Calculated properties

## orthorhombic Nb2MoO8 (space group Cmm2, No. 35), +3% biaxial strain in the (001) plane
r2SCAN results
direction-averaged hole mass mh (harmonic mean): 2.444 m_0
mean in-plane stress (negative in compression): 13.37 GPa

## BaPbAu2As2 (space group P-3m1)
PBEsol results
atomic volume: 25 Å3/atom

## monoclinic TiPdPt6 (space group C2/m, No. 12)
PBEsol results
E_f: -0.5 eV atom⁻¹

## monoclinic Co2NiCu (space group P21/m, No. 11), +3% uniaxial strain along [100]
HSE06 results
remark: doubtful: the run may have ended in a false, metastable or unconverged electronic or spin state
electronic DOS in a window of about ±0.2 eV centered on the Fermi energy: 0.328 states/eV per atom
spin polarization near the Fermi level: -41.22 %
largest local magnetic moment (spin contribution): 2.206 Bohr magnetons

## orthorhombic Ti4SnN2 (space group Cmcm, No. 63)
PET-OMAD-S (machine-learned potential) results
atomic volume: 13 Å3/atom

## TaTiW2 (space group Fm-3m)
HSE06 results
E_f: 0.0 eV atom⁻¹

## monoclinic LaY5As6 (space group C2/m, No. 12), -2% biaxial strain in the (010) plane
PET-MAD-S 1.6 (machine-learned potential) results
atomic volume: 25 Å3/atom

## Mg2Cd3ZnO6 (space group P2/m)
HSE06@PBE results
calculated Eg: 1.5 eV

## tetragonal Bi2RuFeO6 (space group P4/mmm, No. 123), at 10 GPa
HSE06 results
calculated Eg: 0.0 eV

## Li3PSe4 (space group Pmn21)
PBEsol results
direction-averaged hole mass mh (harmonic mean): 1.155 m_0

## CsScSSe (space group R3m)
SevenNet-l3i5 (machine-learned potential) results
K0: 40 GPa

## orthorhombic Sc3HfCo4 (space group Pmmm, No. 47), +1.5% biaxial strain in the (001) plane, other dimensions held
PBEsol results
mean nearest-neighbour (NN) spacing: 2.665 Å
shortest Hf–X distance (X in the first shell): 2.634 Å
maximum first-shell bond length around hafnium: 2.713 Å

## In4BN2As3 (space group R3m)
PBEsol results
atomic volume: 20 Å3/atom

## tetragonal W2CoPt9 (space group P4/mmm, No. 123)
PET-OMat-S (machine-learned potential) results
remark: without LO-TO splitting
highest optical phonon frequency at Γ: 175 cm⁻¹

## Al2Te5 (space group C2/m)
r2SCAN results
calculated Eg: 0.0 eV

## rhombohedral HgCrF6 (space group R-3, No. 148)
PBEsol results
atomic volume: 14 Å3/atom
measured: volume = 13.54 Å³/atom (diffraction)

## NiAg2CuAl4 (space group P3m1)
vdW-DF-C09 results
remark: doubtful: it includes the strain energy of another functional's geometry
E_f: -0.2 eV atom⁻¹

## rhombohedral SnSe2 (space group R-3m, No. 166)
vdW-DF2 results
E_f: -0.2 eV atom⁻¹
measured: SnSe2 (P-3m1): formation enthalpy = -124.7 kJ/mol, or -0.4308 eV/atom (298 K)

## trigonal NbGeC2 (space group P3m1, No. 156), -1% biaxial strain in the (0001) plane
revTPSS results
calculated Eg: 0.0 eV

## orthorhombic Ta5Ga6 (space group Cmmm, No. 65)
PBEsol results
electronic DOS in a window of about ±0.4 eV centered on the Fermi energy: 0.441 states/eV per atom

## monoclinic NbWSe4 (space group Pm, No. 6)
rVV10 results
min. optical phonon freq. at Γ (imag. as negative): 95.64 cm⁻¹

## rhombohedral ZrVFe3Co (space group R3m, No. 160)
PBEsol+DMFT results
max. long-lived d moment (PM state): 0.695 Bohr magnetons
largest unscreened (instantaneous) d-shell local moment: 2.050 Bohr magnetons
m*/m_band: 1.827

## CuOBr (space group Pna21), on the lattice of CuOCl
r2SCAN+D3(BJ) results
mean nearest-neighbour (NN) spacing: 2.000 Å
first-shell ⟨d⟩ at the Br site: 2.357 Å

## hexagonal RbGaAsH (space group P63mc, No. 186), on the lattice of RbAlAsH
r2SCAN results
calculated min. direct gap: 1.357 eV